Computed values

At the PBE+D3 level, anatase-type SnO2 shows a mean electronic dielectric constant ε∞ of 4.316 and a direction-averaged n(0) of 2.078. Measurements on SnO2 (rutile, P42/mnm) find an electronic permittivity of 4 and a refractive index of 2.006.
According to DFT (LDA), trigonal ordered Mg0.5Zn0.5O (P3m1, #156) (at 2.5 GPa) has a mean electronic dielectric constant ε∞ of 3.769 and a direction-averaged n(0) of 1.941.
At the DFT-PBE level, cubic BiCo4Zr4Sb3 (P-43m, #215) (remark: doubtful) shows a mean electronic dielectric constant ε∞ of 19.14 and a direction-averaged n(0) of 4.375.
At the DFT (LDA) level, orthorhombic Ti2SrBaO6 (Amm2, #38) shows a mean electronic dielectric constant ε∞ of 6.305 and a direction-averaged n(0) of 2.511. Experiment gives Ba0.5Sr0.5TiO3 (alloy, Pm-3m) an electronic permittivity of 5.37 (298 K, square of refractive index, film deposited at 0% OMR, refractive index squared) and a refractive index of 2.37 (film, at 600 nm, 298 K).
According to DFT-PBE, B1 NaBr has a mean electronic dielectric constant ε∞ of 2.826, a direction-averaged n(0) of 1.681 and a birefringence (ne − no) of 0.000. In experiments on it, the electronic permittivity is 2.59 and the refractive index is 1.613 (long-wavelength limit, n infinity).
According to DFT-PBEsol, zinc-blende ZnSe (+1% biaxial strain in the (001) plane) (remark: doubtful) has a mean electronic dielectric constant ε∞ of 7.511 and a direction-averaged n(0) of 2.741. In the lab, unstrained ZnSe (F-43m) shows an electronic permittivity of 5.7 and a refractive index of 2.4 (mean value).
At the DFT-PBE level, CsCl-type RbI (Pm-3m) (at 1 GPa) shows a mean electronic dielectric constant ε∞ of 3.282. As measured, RbI (phase not stated) at ambient pressure has an electronic permittivity of 2.6 (from n squared).
According to DFT-PBE, trigonal AlIn2P2As (P3m1, #156) (at 2 GPa) (remark: doubtful) has a mean electronic dielectric constant ε∞ of 10.61 and a direction-averaged n(0) of 3.257.
At the DFT-PBEsol level, hexagonal AlInS3 (P63/mmc, #194) (-1% uniaxial strain along [11-20]) (remark: doubtful) shows a mean electronic dielectric constant ε∞ of 7.641 and a direction-averaged n(0) of 2.764.
According to DFT (LDA), AlN (Fm-3m) has a mean electronic dielectric constant ε∞ of 5.100, a direction-averaged n(0) of 2.258 and a birefringence (ne − no) of 0.000. In the lab, AlN (P63mc) shows an electronic permittivity of 4.6 and a refractive index of 2.15 (infrared).
At the r2SCAN+D3(BJ)-ATM level, monoclinic NbSe2Br2 (C2/m, #12) (+3.6% biaxial strain in the (001) plane) (remark: doubtful) shows a mean electronic dielectric constant ε∞ of 6.422 and a direction-averaged n(0) of 2.534.
According to DFT-PBEsol, rock-salt PbTe (Fm-3m) (+1% biaxial strain in the (001) plane) (remark: doubtful) has a mean electronic dielectric constant ε∞ of 29.34 and a direction-averaged n(0) of 5.417. In experiments on PbTe (Fm-3m), the electronic permittivity is 34.3 (8e+18 carriers per cm³, 300 K, p-type, infrared reflectivity). In experiments on unstrained PbTe (Fm-3m), the refractive index is 5.66 (at 10000 nm, 300 K).
According to DFT-PBE, cubic BAs (F-43m, #216) has a mean electronic dielectric constant ε∞ of 9.862, a direction-averaged n(0) of 3.140 and a birefringence (ne − no) of 0.000. Experiment gives BAs (F-43m) a refractive index of 3.02 (single crystal, at 778 nm, Brewster angle).
At the DFT-PBEsol level, NaCl-type LiH shows a mean electronic dielectric constant ε∞ of 4.717, a direction-averaged n(0) of 2.172 and a birefringence (ne − no) of 0.000. Experiment gives LiH (Fm-3m) an electronic permittivity of 3.61 and a refractive index of 1.9847 (at 589.2 nm, 298 K, prism refraction).
At the PBE+D3(BJ) level, rhombohedral Mg2PI (R3m, #160) (on the lattice of Mg2AsI) (remark: doubtful) shows a mean electronic dielectric constant ε∞ of 5.691.
According to DFT-PBE, rock-salt AgCl (Fm-3m, #225) (+4.5% shear strain between [001] and [110]) has a mean electronic dielectric constant ε∞ of 5.285 and a direction-averaged n(0) of 2.299. Experimentally, unstrained AgCl (Fm-3m) has an electronic permittivity of 3.92 (298 K) and a refractive index of 2.071 (at 589.3 nm).
According to DFT (LDA), hexagonal Li3As (P6/mmm, #191) (remark: doubtful) has a mean electronic dielectric constant ε∞ of 5.564 and a direction-averaged n(0) of 2.359. As measured, Li3As (P63/mmc) has a refractive index of 2.28 (at 589 nm).
According to DFT-PBE, tetragonal CuKCl2 (P4/mmm, #123) (on the lattice of AgCuCl2) (remark: doubtful) has a mean electronic dielectric constant ε∞ of 4.758.
According to DFT-PBE, γ-CuI (at 2 GPa) (remark: doubtful) has a mean electronic dielectric constant ε∞ of 6.401. When CuI (F-43m) at ambient pressure is measured, the electronic permittivity is 4.84.
At the DFT-PBE level, MgZn3O4 (Amm2) (remark: doubtful) shows a mean electronic dielectric constant ε∞ of 4.186 and a direction-averaged n(0) of 2.046.
At the DFT-PBE level, defect chalcopyrite In2CdTe4 (remark: doubtful) shows a mean electronic dielectric constant ε∞ of 9.772 and a direction-averaged n(0) of 3.126.
According to PBE+D3(BJ), trigonal TiAsCl (P3m1, #156) (remark: doubtful) has a mean electronic dielectric constant ε∞ of 19.31.
At the PBEsol+D3(BJ) level, trigonal MgB2Cl8 (P-3m1, #164) shows a mean electronic dielectric constant ε∞ of 2.898, a direction-averaged n(0) of 1.702 and a birefringence (ne − no) of -0.047.
At the DFT-PBEsol level, trigonal Zn2CdSSe2 (P3m1, #156) (at 0.5 GPa) (remark: doubtful) shows a mean electronic dielectric constant ε∞ of 7.112.
According to DFT (LDA), tetragonal NbTaK2O6 (P4/mmm, #123) has a mean electronic dielectric constant ε∞ of 5.965.
According to PBE+D3(BJ), tetragonal AgLiF2 (I-42d, #122) has a mean electronic dielectric constant ε∞ of 2.763 and a direction-averaged n(0) of 1.662.
According to DFT-PBE, tetragonal B2Te5 (I4/m, #87) (remark: doubtful) has a mean electronic dielectric constant ε∞ of 14.39 and a direction-averaged n(0) of 3.793.
At the DFT-PBEsol level, MgS (F-43m) shows a mean electronic dielectric constant ε∞ of 4.150, a direction-averaged n(0) of 2.037 and a birefringence (ne − no) of 0.000. Experiment gives MgS (halite structure, Fm-3m) a refractive index of 2.27 (at 589 nm). Experiment gives MgS (rock-salt, Fm-3m) an electronic permittivity of 5.11.
At the DFT-PBEsol level, trigonal InBN2 (P3m1, #156) (remark: doubtful) shows a mean electronic dielectric constant ε∞ of 8.082.
According to DFT-PBEsol, trigonal HgCdMgS3 (P3m1, #156) (remark: doubtful) has a mean electronic dielectric constant ε∞ of 6.939 and a direction-averaged n(0) of 2.634.
According to DFT-PBEsol, tetragonal Pt2Ti2GeSi (P-4m2, #115) (+1.5% biaxial strain in the (001) plane, other dimensions held) (remark: doubtful) has a mean electronic dielectric constant ε∞ of 19.04 and a direction-averaged n(0) of 4.363.
At the DFT-PBE level, zinc-blende SiGe (F-43m) (+3.6% shear strain between [110] and [001]) (remark: doubtful) shows a mean electronic dielectric constant ε∞ of 15.90.